The (010) facet of GaAl<sub>4</sub>Sb<sub>5</sub> (Imm2, no. 44) (film thickness 10.9 Å) was studied in DFT-PBEsol, where its ionization energy equals 4.77 eV.
Within r²SCAN+rVV10, a sheet of SnPb3O4 (I4mm) (2 layers) (remark: doubtful) is found to have an ionization energy of 3.63 eV.
A sheet of tolbachite (CuCl2) (C2/m) (1 layer) was studied in PBE+D3(BJ), where its ionization energy equals 6.60 eV.
In the lab, ZnSe (F-43m) shows an ionisation energy of 6.7 eV (approximate value). The (10-10) surface of wurtzite ZnSe (P63mc) (3.4 Å film) was studied in WC, where its ionization energy equals 5.69 eV.
Within DFT-PBEsol, the (0001) surface of InGaO3 (R-3) (18.8 Å film) is found to have an ionization energy of 6.23 eV.
Within DFT-PBEsol, the (11-20) surface of HgMg3S2Te2 (P3m1) (6.5 Å film) is found to have an ionization energy of 5.52 eV.
As measured, the (110) surface of GaP (F-43m) has an ionisation energy of 5.95 eV ((110) face). Within PBEsol+SOC, the (110) facet of GaP (film thickness 11.7 Å) is found to have an ionization energy of 5.36 eV.
In experiments on CuInSe2 (I-42d), the ionisation energy is 5.65 eV (single crystal, (011) face, photoelectron spectroscopy). The (110) facet of chalcopyrite CuInSe<sub>2</sub> (film thickness 4.2 Å) was studied in DFT-PBE, where its ionization energy equals 5.30 eV.